Computed values

| crystal | symmetry | case | experiment | method | remark | result |
|---|---|---|---|---|---|---|
| HfTi3O8 | Cm | -1.2% biaxial strain in the (010) plane | - | GFN1-xTB (tight binding) | doubtful | electron effective mass 3.06 m_e |
| CaCu5-type Ni5Th | - | biaxial ε∥ = +0.75%, (0001) plane | - | DFT (LDA) | - | density of states within about 0.2 eV of the Fermi level 1.209 states/eV per atom; spin polarisation near the Fermi level -10.46 %; largest spin moment on one atom 0.143 μB |
| tulameenite (CuPt2Fe) | - | - | - | rSCAN | not the ground state | magnetic moment 1.0 μB/atom |
| wurtzite ZnS | P63mc | - | band gap = 3.91 eV (2H, 2 K, gap at Gamma) | PBE0@PBE | - | calculated smallest direct gap 3.946 eV |
| Sn2NiCu2Ag3 | R3m | at 4 gigapascals | - | DFT-PBEsol | - | lattice constant a 4.428 Å; lattice constant c 21.83 Å; density 10.04 g/cm³; mean distance to the nearest neighbour 2.648 Å; shortest distance from Ag to its first shell of neighbours 2.640 Å; longest distance from Ag to its first shell of neighbours 3.241 Å |
| wurtzite indium(III) phosphide | - | - | InP (P63mc): electron mass = 0.078 m_e (nanostructure, along c, magneto-photoluminescence up to 29 T) | DFT (LDA) | - | electron effective mass 0.06 m_e |
| GaScIn2O6 | R3 | - | - | DFT-PBE | - | lattice constant a 5.391 Å; lattice constant c 14.38 Å; density 6.062 g/cm³; mean distance to the nearest neighbour 2.048 Å; shortest distance from Ga to its first shell of neighbours 1.985 Å; longest distance from Ga to its first shell of neighbours 2.118 Å |
| rutile molybdenum dioxide | - | under uniaxial strain of +3.6% in the [001] direction, other dimensions fixed | - | DFT-PBE | - | mean distance to the nearest neighbour 2.025 Å; shortest distance from Mo to its first shell of neighbours 2.025 Å; longest distance from Mo to its first shell of neighbours 2.090 Å |
| RuNiAl2 | P4/mmm | - | - | DFT-PBEsol | - | formation energy -0.7 eV/atom |
| SrRuO3 (SRO) | I4/mcm | - | SrRuO3 (Pnma): ordered moment = 1.4 μB (for Ru, at a low temperature, by neutron diffraction, on a powder) | DFT-PBE | - | density of states within about 0.2 eV of the Fermi level 0.466 states/eV per atom; spin polarisation near the Fermi level -25.87 %; largest spin moment on one atom 1.209 μB |
| Sn3GeO4 | C2/m | +1.5% uniaxial strain along [001] | - | rev-vdW-DF2 | - | electron effective mass 0.31 m_e |
| chalcopyrite magnesium germanium arsenide | - | - | - | DFT-PBEsol | - | volume 25 Å³/atom |
| GaInS3 | R3c | biaxial ε∥ = +1.5%, (0001) plane | unstrained GaInS3 (P61): band gap = 2.73 eV (imaging spectroscopic ellipsometry) | PBEsol+D3(BJ) | doubtful: the gap is so narrow that the bands may be crossed or inverted | calculated smallest direct gap 0.263 eV |
| WMoS2Se2 | - | sheet, +0.75% biaxial strain in its plane | - | DFT (LDA) | - | ionization potential 5.7 eV |
| ordered Sc1.5In0.5BN3 | C2 | - | - | DFT-HSE06 | - | calculated smallest direct gap 1.936 eV |
| MoW2Nb | Cmm2 | biaxial ε∥ = -2%, (010) plane | - | DFT-PBEsol | - | lattice constant a 3.107 Å; lattice constant b 4.574 Å; lattice constant c 8.800 Å; density 14.78 g/cm³; mean distance to the nearest neighbour 2.672 Å; shortest distance from W to its first shell of neighbours 2.653 Å |